{"formula": "Au3Cu2Ag", "sg": "C2/m", "xc": "DFT (PBEsol)", "remark": "doubtful", "unit-cell parameter b [angstrom]": 3.899}
{"formula": "Ba2LaRuO6", "sg": "P-1, no. 2", "case": "+0.5% (100) biaxial strain", "xc": "rev-vdW-DF2", "remark": "not the ground state", "maximum local spin moment [μ_B]": 1.945, "measured": "unstrained Ba2LaRuO6 (P-1): ordered moment 1.96 μB (powder, for Ru, neutron diffraction)"}
{"formula": "NiGaO3", "sg": "P6_3/mmc, no. 194", "case": "under biaxial strain of +1% in the (11-20) plane, other dimensions fixed", "xc": "DFT-LDA", "density of states N(E) averaged over approximately E_F ± 0.2 eV [states/eV per atom]": 0.265, "electron spin polarization in an energy window around E_F [%]": 97.80, "maximum local spin moment [μ_B]": 0.731}
{"formula": "W3V", "sg": "Fm-3m, no. 225", "xc": "PET-OMat-S (machine-learned potential)", "ΔE_f [eV per atom]": -0.08}
{"formula": "Ti2Ru3Ni", "sg": "R-3m", "xc": "DFT (PBEsol)", "density of states N(E) averaged over approximately E_F ± 0.2 eV [states/eV per atom]": 1.190, "shear modulus (VRH average) [GPa]": 80.81, "E_Hill [GPa]": 217.8, "elastic tensor component C11 [GPa]": 355.8, "elastic tensor component C12 [GPa]": 228.2, "elastic tensor component C13 [GPa]": 148.8}
{"formula": "Cs2CdSeS", "sg": "Ima2, no. 46", "xc": "DFT (PBEsol)", "hole effective mass m_h* harmonically averaged over directions [m_e]": 1.563, "shear modulus (VRH average) [GPa]": 6.64, "E_Hill [GPa]": 17.97, "highest Γ-point phonon frequency of the simulation cell [cm-1]": 249.4, "mixing energy relative to Cs2CdS2 and Cs2CdSe2 in the Ibam structure [meV per atom]": 3.042, "Voigt-Reuss-Hill Poisson ratio ν_VRH": 0.354}
{"formula": "RuSn2", "sg": "I4/mcm", "xc": "optB88-vdW", "density of states N(E) averaged over approximately E_F ± 0.2 eV [states/eV per atom]": 0.634}
{"formula": "HfZr2S3Se3", "sg": "P3m1", "xc": "MACE-MPA-0+D3(BJ) (machine-learned potential)", "shear modulus (VRH average) [GPa]": 21.90, "E_Hill [GPa]": 55.64, "elastic tensor component C11 [GPa]": 129.7, "elastic tensor component C12 [GPa]": 25.40, "elastic tensor component C13 [GPa]": 11.43, "elastic tensor component C33 [GPa]": 49.95}
{"formula": "selenium", "sg": "R-3, no. 148", "xc": "OFR2", "calculated smallest direct gap [eV]": 1.335, "measured": "Se (P3221): smallest direct gap 1.95 eV (at an unstated temperature)"}
{"formula": "Ga4AlN5", "sg": "R3m", "xc": "PET-MAD-S 1.6+D3(BJ) (machine-learned potential)", "wavenumber of the lowest-lying optical phonon at the Brillouin zone centre (negative if imaginary) [cm-1]": 91.97, "orientation-averaged phonon thermal conductivity at room temperature [W m-1 K-1]": 134.2, "phonon thermal conductivity perpendicular to the c-axis at room temperature [W m-1 K-1]": 156.1, "average lattice thermal conductivity of the isotopically pure crystal at room temperature [W m-1 K-1]": 155.4}
{"formula": "Si5C", "sg": "P-6m2, no. 187", "case": "-3% uniaxial strain parallel to [1-100]", "xc": "HSEsol", "cell volume per atom [Å3/atom]": 16.1}
{"formula": "TaNiSi", "sg": "F-43m, no. 216", "xc": "vdW-DF3-opt1", "wavenumber of the lowest-lying optical phonon at the Brillouin zone centre (negative if imaginary) [cm-1]": 234.0}
{"formula": "Ag2HgGeS4", "sg": "I-42m", "xc": "DFT-LDA", "wavenumber of the lowest-lying optical phonon at the Brillouin zone centre (negative if imaginary) [cm-1]": 24.69}
{"formula": "cubic cesium hafnium bromide", "case": "initialized in the I4/m phase", "xc": "r2SCAN+D3(BJ)", "wavenumber of the lowest-lying optical phonon at the Brillouin zone centre (negative if imaginary) [cm-1]": 35.65, "mean high-frequency relative permittivity": 3.259, "long-wavelength index of refraction (isotropic average)": 1.805, "refractive index difference n_e − n_o": 0.000}
{"formula": "ZrTe2Se", "sg": "P21/m", "xc": "HSE12s", "calculated band gap [eV]": 0.00}
{"formula": "LaCuGa6", "sg": "P4/mmm", "xc": "PET-OMAD-S (machine-learned potential)", "cell volume per atom [Å3/atom]": 18.2}